When Fe1 H1 O5 Se1 (Cc) is calculated with r2SCAN+U, the maximum magnetic moment on an individual atom is 4.02 μB, the saturation magnetization is 0.00 T and the magnetic energy difference ΔE = E_other − EFM (lowest-energy other order) is -74.1 meV per magnetic atom.

We ran LAK on Li5 Mg2 P3 (P-3m1) and found that its magnetization M is 0.00 μ_B/atom.

We ran r2SCAN on Eu2H2S (P-3m1) and found that its ΔEf is -1.37 eV per atom.

When Nd1 Rb1 Te2 (R-3m) is calculated with r2SCAN+rVV10, the ΔEf is -1.67 eV per atom.

We ran r2SCAN on H1 La1 Mo1 Si1 (P4/nmm) and found that its ΔEf is -0.60 eV per atom.

We ran r2SCAN on antiperovskite Sc3InN and found that its volume is 17.7 Å3/atom. When it is measured, the volume is 17.60 Å³/atom (diffraction).

We ran the learned potential PET-MAD, at its own relaxed structure and not DFT's on CaBe2Ge2-type SrPt2As2 and found that its average atomic volume at the MLIP-relaxed geometry is 20.04 Å3/atom, its MLIP formation energy of the MLIP-relaxed structure is -0.845 eV per atom and its energy above the hull after geometry optimization with a machine-learning force field alone is 65 meV per atom.

We ran r2SCAN on CoRh3 (Pm-3m) and found that its volume is 13.3 Å3/atom.

We ran r2SCAN+U+rVV10 on K1 Mn2 Na1 O4 (Pmmn) and found that its ΔEf is -2.00 eV per atom.

We ran r2SCAN on Al2 Eu1 Si2 (P-3m1) and found that its volume is 21.4 Å3/atom. Experiment gives it a volume of 21.98 Å³/atom (293 K, diffraction).

When Co3 Mg2 Ni1 (P63/mmc) is calculated with r2SCAN, the density is 6.01 g/cm3, the formation energy ΔEcp relative to the most competing phases is 47 meV per atom, the energy of cohesion is 3.72 eV per atom and the DOS(EF) is 0.62 per eV per atom.

We ran r2SCAN on Gd1 N5 Y1 Zr3 (R3m) and found that its volume is 13.0 Å3/atom.

When Cs1 I4 In1 (F222) is calculated with PBE, the density is 1.44 g/cm3, the formation energy ΔEcp relative to the most competing phases is 34 meV per atom and the energy of cohesion is 2.27 eV per atom.

We ran HSE06 on Be(HCO3)(OH) (Cc) and found that its ΔEf is -1.61 eV per atom.

We ran r2SCAN on UTiO4 (C2/c) and found that its maximum magnetic moment on an individual atom is 1.65 μB, its saturation magnetization is 0.32 T and its magnetic energy difference ΔE = E_other − EFM (lowest-energy other order) is 1 meV per magnetic atom.

When As1 F8 La1 (C2/c) is calculated with r2SCAN, the ΔEf is -3.12 eV per atom.

When Rb2 S3 Si1 (C2/m) is calculated with PBE, the volume is 31.3 Å3/atom. When Rb2 S3 Si1 (C2/m) is measured, the volume is 29.48 Å³/atom (296 K, diffraction).

When rubidium tetrachloromanganate(II) (Rb2MnCl4) (I4/mmm) is calculated with r2SCAN+U, the volume is 29.7 Å3/atom. When it is measured, the volume is 29.40 Å³/atom (diffraction).

When Ge1 Pt2 Sr1 (Cmcm) is calculated with PBE, the magnetization M is 0.00 μ_B/atom.

We ran r2SCAN on Li1 Pd6 Tb1 (Fm-3m) and found that its volume is 16.0 Å3/atom.

We ran r2SCAN on SrCa2Zn3Pb3 (P3m1) and found that its ΔEf is -0.46 eV per atom.

We ran r2SCAN on Ca5Bi3O12 (P-62m) and found that its magnetization M is 0.00 μ_B/atom.

We ran r2SCAN on Ce1 Mg8 Zn1 (C2/m) and found that its ΔEf is -0.01 eV per atom.

When As8 K5 Na3 Pt4 (Pmm2) (start: r²SCAN) is calculated with GW (G0W0@r2SCAN), the calculated energy band gap is 0.67 eV.